Calculated properties

[AM05] aluminum nitride (AlN), under biaxial strain of -0.8% in the (0001) plane (remark: without LO-TO splitting): highest Γ-point phonon frequency = 725 cm⁻¹; vs experiment: AlN (F-43m): highest zone-centre phonon 646 cm⁻¹ (film, infrared spectroscopic ellipsometry)
[r2SCAN meta-GGA] gallium aluminum antimonide GaAl2Sb3 [P3m1, #156]: θD from elastic constants = 285.9 K
[revPBE] T2-Al2MgC2: average volume per atom = 11.8 Å^3/atom; vs experiment: volume 11.49 Å³/atom (298 K, diffraction)
[PET-OMat-S (machine-learned potential)] SrCdO2 [P4/mmm]: average volume per atom = 15.7 Å^3/atom